Within DFT-r2SCAN, monoclinic RhNi5Cu6 [P2/m] (remark: doubtful) is found to have a formation enthalpy of 0.09 eV per atom.
Within r²SCAN+rVV10, a neutral In-on-Ga antisite (next to 1 In and 3 S) in In3GaSe2S2 [Pm] (32-atom cell, from the pure elements) (remark: doubtful: it includes the strain energy of another functional's geometry) is found to have a formation energy E_f of -0.08 eV.
Pb substituting for Mo in Ti3Mo3Al2 [R32] (1 in 12) was studied in DFT-r2SCAN, where its density of states N(E) averaged over approximately EF ± 0.4 eV equals 0.917 states/eV per atom.
A neutral W vacancy (site 1 of 4) in Ta2W4CN5 [P3m1] (48-atom cell) was studied in DFT-PBEsol, where its density of states N(E) averaged over approximately EF ± 0.4 eV equals 0.317 states/eV per atom.
Pb substituting for Al (14-fold site) in CaCu4Al8 [C2/m] (1 in 16) was studied in r²SCAN+SOC, where its density of states N(E) averaged over approximately EF ± 0.4 eV equals 0.234 states/eV per atom.
Within rMS-RPBEl, hexagonal TaIrRh(10-10) surface [P6_3/mmc] (film 3.8 angstroms in thickness) is found to have a work function φ of 4.02 eV.
tetragonal Sr2Cu4SnGe3 [P-4m2] was studied in r²SCAN+D3(BJ)-ATM, where its density of states N(E) averaged over approximately EF ± 0.4 eV equals 0.394 states/eV per atom.
tetragonal Ta2MoGa2 [P4/mbm] was studied in vdW-DF2 (remark: doubtful: it includes the strain energy of another functional's geometry), where its formation enthalpy equals 0.04 eV per atom.
Within MACE-MPA-0 (machine-learned potential), trigonal HfNiAuAl [P-3m1] is found to have an isotropic shear modulus μ (Hill approximation) of 62.54 GPa, an isotropic Young's modulus in the Voigt–Reuss–Hill (VRH) scheme of 165.5 GPa, a c11 of 248.7 GPa, a c12 of 122.8 GPa, a c13 of 109.7 GPa and a c33 of 226.1 GPa.
monoclinic RuInO4(001) surface [P2/c] (film 5.2 angstroms in thickness) was studied in DFT-HSE06 (remark: not the ground state), where its surface energy per unit area equals 1.26 J m⁻².
tetragonal Hf5NbRh4(110) surface [P4/mmm] (film 7.0 angstroms in thickness) was studied in DFT-HSE06 (remark: doubtful: it includes the strain energy of another functional's geometry), where its surface energy per unit area equals 1.83 J m⁻².
Within vdW-DF, a neutral vacancy on the Na sublattice in trigonal NaIrS2 [P-3m1] (supercell of 36 atoms) is found to have a calculated largest spacing between adjacent energy levels near the Fermi level of 1.249 eV and a calculated electronic gap between occupied and empty levels of 0.000 eV.
Within DFT-r2SCAN, Ce substituting for Ta (site 2 of 2) in 6R-TaS2 [R3m] (1 in 8) (remark: doubtful: it includes the strain energy of another functional's geometry) is found to have a substitution energy E_sub of 0.04 eV.
The (110) surface of Rb3CoH6 [Fm-3m] (8.9 Å film) was studied in DFT-r2SCAN, where its surface energy per unit area equals 0.44 J m⁻².
A Cu-for-Cd substitution in hexagonal BaCdOSe [P6_3mc] (site fraction 1/8) was studied in vdW-DF2 (remark: doubtful: it includes the strain energy of another functional's geometry), where its substitution energy E_sub equals 1.59 eV.
hexagonal Pt3Sn [P6_3/mmc] was studied in DFT-PBEsol, where its mean atomic volume equals 16.1 Å³/atom. Measurements on Pt3Sn (Pm-3m) find a volume of 16.00 Å³/atom (diffraction).